Computed values

2H-NbS2 (P63/mmc) by r2SCAN+D3(BJ) → mean atomic volume 19.2 Å3/atom
B20 nickel monosilicide (P2$_{1}$3), +1.2% [001] uniaxial strain by HSE06 (remark: without LO-TO splitting) → highest optical phonon frequency at Γ 386 1/cm [experiment: NiSi (Pnma): highest zone-centre phonon = 398 cm⁻¹ (film, Raman scattering at room temperature)]
tetragonal NaInSi (P4/nmm) by WC → density of states within about 0.2 eV of the Fermi energy 0.164 states/eV per atom
Ba2Sr2Bi2O (I4/mmm) by r2SCAN+rVV10 → harmonic average of the effective mass of holes over crystal directions 0.258 m0
Rh2ZnAl (Fm-3m), +2% uniaxial strain along [001] by HSE06 → softest optical mode frequency at q = 0 (negative if unstable) 194.6 1/cm
Ga4Al2N4SbP (Cm), +1.5% biaxial strain in the (100) plane by r2SCAN+SOC → mean atomic volume 15.0 Å3/atom
tetragonal ScSnTe (P4/nmm), at a pressure of 4 GPa by r2SCAN (remark: without LO-TO splitting) → highest optical phonon frequency at Γ 209 1/cm
hexagonal HfCuIn (P6$_{3}$/mmc) by MACE-MPA-0 (machine-learned potential) → formation energy -0.14 eV per atom
SrLaAgSe3 (C2/m) by PBEsol → θ$_{D}$^el 220.2 K
cubic AuCu (Pm$\bar{3}$m) by r2SCAN+rVV10 → density of states within about 0.2 eV of the Fermi energy 0.271 states/eV per atom, Fermi-surface average of v$_{F}$ 13.12 10⁵ m/s
tetragonal NbMo$_{5}$ (P4/mmm) by PET-MAD-S 1.6 (machine-learned potential) → formation energy -0.04 eV per atom
hexagonal LaIr$_{3}$Ge$_{2}$ (P6/mmm) by PBEsol → mean atomic volume 17.4 Å3/atom
orthorhombic manganese aluminum germanide (Pnma), in the MnAlSi lattice by HSEsol → calculated bandgap energy 1.67 eV [experiment: unstrained MnAlGe (P4/nmm): band gap = 0 eV (metallic, no gap)]
beta-cristobalite-type germanium dioxide (I$\bar{4}$2d), +1% equibiaxial strain in (001) by r2SCAN → strain energy 0.060 meV/atom, mean in-plane normal stress in the tension-positive convention 0.347 GPa
hexagonal indium monosulfide (P6$_{3}$/mmc) by LDA (remark: without LO-TO splitting) → highest optical phonon frequency at Γ 294 1/cm [experiment: InS (Pnnm): highest zone-centre phonon = 317.6 cm⁻¹ (single crystal, 300 K, Raman scattering)]
rhombohedral Ti$_{3}$Co$_{4}$Zn (R$\bar{3}$m) by MACE-MPA-0 (machine-learned potential) → incompressibility 175 GPa